First-principles data

Compound & Space group & Theory & Remark & Result & experimental value \\
\hline
Mg2 Ni1 O3 & C2/m, monoclinic & r2SCAN+U & - & maximum local magnetic moment 1.69 μ_B; μ$_{0M}$ 0.00 T; energy of the lowest non-ferromagnetic order relative to the ferromagnetic state -2 meV per magnetic atom & - \\
Mo2 O6 V1 & P4$_2$/mnm, tetragonal & r2SCAN+U & - & maximum local magnetic moment 1.13 μ_B; energy of the lowest non-ferromagnetic order relative to the ferromagnetic state 34.8 meV per magnetic atom & - \\
Al1 Ni1 O6 Te1 & Pc, monoclinic & r2SCANh & the magnetic order is undecided & maximum local magnetic moment 0.92 μ_B; μ$_{0M}$ 0.00 T; energy of the lowest non-ferromagnetic order relative to the ferromagnetic state -1 meV per magnetic atom & - \\
Sc9Cd3O2 & P-3m1 & DFT-r2SCAN & the magnetic order is undecided & maximum local magnetic moment 0.14 μ_B; μ$_{0M}$ 0.08 T; magnitude of the spin polarization at the Fermi level 31 %; energy of the lowest non-ferromagnetic order relative to the ferromagnetic state 2 meV per magnetic atom & - \\
Li3 O16 Ti6 Zn3 & P2$_1$, monoclinic & DFT-HSE06 & - & maximum local magnetic moment 0.61 μ_B; μ$_{0M}$ 0.00 T; energy of the lowest non-ferromagnetic order relative to the ferromagnetic state -1 meV per magnetic atom & - \\
Ca3 O12 Ti4 Y1 & Pm, monoclinic & r2SCAN+rVV10 & the magnetic order is undecided & maximum local magnetic moment 0.17 μ_B; μ$_{0M}$ 0.05 T; magnitude of the spin polarization at the Fermi level 49 %; energy of the lowest non-ferromagnetic order relative to the ferromagnetic state 0.0 meV per magnetic atom & - \\
TlV2Cl8 & P-1 & DFT-r2SCAN & the magnetic order is undecided & maximum local magnetic moment 1.36 μ_B; μ$_{0M}$ 0.13 T; energy of the lowest non-ferromagnetic order relative to the ferromagnetic state 2 meV per magnetic atom & - \\
GdRhTe & Pnma & DFT-r2SCAN & the magnetic order is undecided & maximum local magnetic moment 7.04 μ_B; μ$_{0M}$ 1.25 T; magnitude of the spin polarization at the Fermi level 70 %; energy of the lowest non-ferromagnetic order relative to the ferromagnetic state 1 meV per magnetic atom & - \\
Co1 Fe4 Ge1 & P4/mmm, tetragonal & DFT-r2SCAN & the magnetic order is undecided & maximum local magnetic moment 2.98 μ_B; μ$_{0M}$ 1.99 T; magnitude of the spin polarization at the Fermi level 31 %; energy of the lowest non-ferromagnetic order relative to the ferromagnetic state 2 meV per magnetic atom & - \\
Ti2NbBi & P42/mmc & DFT-r2SCAN & - & maximum local magnetic moment 0.62 μ_B; μ$_{0M}$ 0.27 T; magnitude of the spin polarization at the Fermi level 37 %; energy of the lowest non-ferromagnetic order relative to the ferromagnetic state 14 meV per magnetic atom & - \\
defect chalcopyrite manganese thiogallate & - & DFT-r2SCAN & - & maximum local magnetic moment 4.20 μ_B; μ$_{0M}$ 0.00 T; energy of the lowest non-ferromagnetic order relative to the ferromagnetic state -7 meV per magnetic atom & - \\
Ca1 O2 V1 & R$\bar{3}$m, rhombohedral & DFT-r2SCAN & - & maximum local magnetic moment 2.12 μ_B; μ$_{0M}$ 0.00 T; energy of the lowest non-ferromagnetic order relative to the ferromagnetic state -176 meV per magnetic atom & - \\
Mn2TiO6 & P-31m & DFT-r2SCAN & - & maximum local magnetic moment 2.41 μ_B; μ$_{0M}$ 0.00 T; energy of the lowest non-ferromagnetic order relative to the ferromagnetic state -20 meV per magnetic atom & - \\
Na3 O8 V3 & P$\bar{3}$, trigonal & r2SCAN+U & - & maximum local magnetic moment 1.47 μ_B; μ$_{0M}$ 0.00 T; energy of the lowest non-ferromagnetic order relative to the ferromagnetic state -3 meV per magnetic atom & - \\
B2 Cr1 O6 Y1 & R$\bar{3}$, rhombohedral & DFT-r2SCAN & the magnetic order is undecided & maximum local magnetic moment 2.46 μ_B; μ$_{0M}$ 0.00 T; energy of the lowest non-ferromagnetic order relative to the ferromagnetic state 0.0 meV per magnetic atom & - \\
spinel nickel germanate & - & r2SCAN+U+rVV10 & - & maximum local magnetic moment 1.70 μ_B; μ$_{0M}$ 0.00 T; energy of the lowest non-ferromagnetic order relative to the ferromagnetic state -3 meV per magnetic atom & ordered moment 2.2 μB (spinel, for Ni, neutron diffraction) \\
Zr4Ag2O & Fd-3m & DFT-r2SCAN & - & maximum local magnetic moment 0.19 μ_B; μ$_{0M}$ 0.15 T; magnitude of the spin polarization at the Fermi level 31 %; energy of the lowest non-ferromagnetic order relative to the ferromagnetic state 5 meV per magnetic atom & - \\
AuCu3-type PuPd3 & Pm-3m & DFT-r2SCAN & - & maximum local magnetic moment 4.62 μ_B; μ$_{0M}$ 0.00 T; magnitude of the spin polarization at the Fermi level 0.00 %; energy of the lowest non-ferromagnetic order relative to the ferromagnetic state -43 meV per magnetic atom & ordered moment 0.8 μB (for Pu) \\
Mn7 Pt9 & I4/mmm, tetragonal & DFT-r2SCAN & - & maximum local magnetic moment 4.11 μ_B; μ$_{0M}$ 0.21 T; magnitude of the spin polarization at the Fermi level 25 %; energy of the lowest non-ferromagnetic order relative to the ferromagnetic state -164 meV per magnetic atom & - \\
Gd2 In1 Ni2 & Cmmm, orthorhombic & DFT-r2SCAN & - & maximum local magnetic moment 7.09 μ_B; μ$_{0M}$ 0.00 T; magnitude of the spin polarization at the Fermi level 0.00 %; energy of the lowest non-ferromagnetic order relative to the ferromagnetic state -6 meV per magnetic atom & - \\
Al1 Mn1 O5 Sn1 & Pnnm, orthorhombic & r2SCAN+U & - & maximum local magnetic moment 3.40 μ_B; μ$_{0M}$ 0.00 T; energy of the lowest non-ferromagnetic order relative to the ferromagnetic state -30 meV per magnetic atom & - \\
As1 Hf1 Mn1 & Pnma, orthorhombic & DFT-r2SCAN & - & maximum local magnetic moment 2.92 μ_B; μ$_{0M}$ 0.00 T; magnitude of the spin polarization at the Fermi level 0.00 %; energy of the lowest non-ferromagnetic order relative to the ferromagnetic state -15 meV per magnetic atom & - \\
Ca6 Cr2 H1 N6 & R$\bar{3}$, rhombohedral & DFT-r2SCAN & the magnetic order is undecided & maximum local magnetic moment 1.04 μ_B; μ$_{0M}$ 0.00 T & - \\
double perovskite Ba2MnMoO6 & Fm-3m & r2SCAN+U & - & maximum local magnetic moment 4.22 μ_B; μ$_{0M}$ 0.00 T; energy of the lowest non-ferromagnetic order relative to the ferromagnetic state -12 meV per magnetic atom & ordered moment 3.87 μB (for Mn, in a non-collinear model, at 1.5 K, by neutron diffraction, on a powder) \\
CoPt3O6 & Cmmm & r2SCAN+U & - & maximum local magnetic moment 2.66 μ_B; μ$_{0M}$ 0.00 T; energy of the lowest non-ferromagnetic order relative to the ferromagnetic state -4 meV per magnetic atom & - \\
F6 Mg1 Ru1 & R$\bar{3}$, rhombohedral & DFT-r2SCAN & the magnetic order is undecided & maximum local magnetic moment 1.19 μ_B; μ$_{0M}$ 0.00 T; energy of the lowest non-ferromagnetic order relative to the ferromagnetic state 0.0 meV per magnetic atom & - \\
ScFe4Al8 & I4/mmm & DFT-r2SCAN & - & maximum local magnetic moment 1.92 μ_B; μ$_{0M}$ 0.42 T; magnitude of the spin polarization at the Fermi level 44 %; energy of the lowest non-ferromagnetic order relative to the ferromagnetic state 10 meV per magnetic atom & ordered moment 1.23 μB (single crystal, for Fe, 8 K, single-crystal neutron diffraction) \\
Hf1 Mn3 & P3m1, trigonal & DFT-r2SCAN & - & maximum local magnetic moment 3.97 μ_B; μ$_{0M}$ 0.00 T; magnitude of the spin polarization at the Fermi level 0.00 %; energy of the lowest non-ferromagnetic order relative to the ferromagnetic state -219 meV per magnetic atom & - \\
Ba5 Bi3 & P6$_3$/mcm, hexagonal & r2SCAN+rVV10 & the magnetic order is undecided & maximum local magnetic moment 0.06 μ_B; μ$_{0M}$ 0.03 T & - \\
Pd3 Rh3 Zr2 & Pmmm, orthorhombic & DFT-r2SCAN & - & maximum local magnetic moment 0.34 μ_B; μ$_{0M}$ 0.10 T; magnitude of the spin polarization at the Fermi level 9 %; energy of the lowest non-ferromagnetic order relative to the ferromagnetic state 4 meV per magnetic atom & - \\
FeB (iron monoboride) & Cmcm, orthorhombic & r2SCAN+rVV10 & - & maximum local magnetic moment 1.98 μ_B; μ$_{0M}$ 1.39 T; magnitude of the spin polarization at the Fermi level 47 %; energy of the lowest non-ferromagnetic order relative to the ferromagnetic state 40 meV per magnetic atom & FeB (Pnma): ordered moment 1.1 μB (for Fe, 4 K, magnetisation), saturation moment per atom 0.549 μB (powder, magnetometry) \\
O3-NaTiO$_2$ & R$\bar{3}$m, rhombohedral & r2SCAN+U & - & maximum local magnetic moment 0.69 μ_B; μ$_{0M}$ 0.00 T; energy of the lowest non-ferromagnetic order relative to the ferromagnetic state -18 meV per magnetic atom & - \\